{"compound": "calcium hafnate (CaHfO3)", "space_group": "R-3c", "method": "r²SCAN", "electronic band gap at the r2SCAN level without SOC [eV]": 4.81}
{"compound": "AgCuCdSiS4", "space_group": "I-4", "method": "r²SCAN", "electronic band gap at the r2SCAN level without SOC [eV]": 1.27}
{"compound": "KCd(CO3)F", "space_group": "P-6c2", "experimental value": "KCd(CO3)F (P-6m2): optical gap = 5.46 eV (powder, UV-vis diffuse reflectance)", "method": "r²SCAN", "electronic band gap at the r2SCAN level without SOC [eV]": 3.70}
{"compound": "OsBeSi", "space_group": "I4mm", "method": "r²SCAN", "electronic band gap at the r2SCAN level without SOC [eV]": 0.65}
{"compound": "Rb2Yb2SbP", "space_group": "P4mm", "method": "r²SCAN", "electronic band gap at the r2SCAN level without SOC [eV]": 0.22}
{"compound": "Rb2Na2GeS4", "space_group": "C2/c", "method": "r²SCAN", "electronic band gap at the r2SCAN level without SOC [eV]": 2.91}
{"compound": "Ba2MgF6", "space_group": "I4/mmm", "method": "r²SCAN", "electronic band gap at the r2SCAN level without SOC [eV]": 7.63}
{"compound": "gold oxychloride (AuOCl)", "space_group": "R-3", "method": "r²SCAN", "electronic band gap at the r2SCAN level without SOC [eV]": 1.30}
{"compound": "Ba3(BO3)2", "space_group": "Pnnm", "method": "r²SCAN", "electronic band gap at the r2SCAN level without SOC [eV]": 3.67}
{"compound": "Rb3Nb3O6(BO3)2", "space_group": "P31m", "method": "r²SCAN", "electronic band gap at the r2SCAN level without SOC [eV]": 3.06}
{"compound": "Ca3PBr3", "space_group": "I4132", "method": "r²SCAN", "electronic band gap at the r2SCAN level without SOC [eV]": 2.35}
{"compound": "C15H12BrFN2O4", "space_group": "P1", "method": "r²SCAN", "electronic band gap at the r2SCAN level without SOC [eV]": 2.90}
{"compound": "RbNa2AgBr4", "space_group": "Cmcm", "method": "r²SCAN", "electronic band gap at the r2SCAN level without SOC [eV]": 3.46}
{"compound": "beryllium sulfide (BeS)", "space_group": "P63mc", "experimental value": "BeS (F-43m): band gap = 5.5 eV", "method": "r²SCAN", "electronic band gap at the r2SCAN level without SOC [eV]": 3.65}
{"compound": "alpha′-gallium(III) sulfide", "space_group": "Cc", "experimental value": "band gap = 2.8 eV", "method": "r²SCAN", "electronic band gap at the r2SCAN level without SOC [eV]": 2.33}
{"compound": "C13H14OS", "space_group": "P-1", "method": "r²SCAN", "electronic band gap at the r2SCAN level without SOC [eV]": 2.26}
{"compound": "Li2BeTiO4", "space_group": "I-4", "method": "r²SCAN", "electronic band gap at the r2SCAN level without SOC [eV]": 5.41}
{"compound": "C8H8O3", "space_group": "Cc", "method": "r²SCAN", "electronic band gap at the r2SCAN level without SOC [eV]": 3.44}
{"compound": "AgSeS5", "space_group": "P-1", "method": "r²SCAN", "electronic band gap at the r2SCAN level without SOC [eV]": 0.59}
{"compound": "WMoTe3Se", "space_group": "P3m1", "method": "r²SCAN", "electronic band gap at the r2SCAN level without SOC [eV]": 0.16}
{"compound": "TlIrP2S7", "space_group": "C2", "method": "r²SCAN", "electronic band gap at the r2SCAN level without SOC [eV]": 1.77}
{"compound": "gugiaite (Ca2BeSi2O7)", "method": "r²SCAN", "electronic band gap at the r2SCAN level without SOC [eV]": 5.80}
{"compound": "C16H14N4", "space_group": "P-1", "method": "r²SCAN", "electronic band gap at the r2SCAN level without SOC [eV]": 2.63}
{"compound": "C12H8FN3", "space_group": "P-1", "method": "r²SCAN", "electronic band gap at the r2SCAN level without SOC [eV]": 2.57}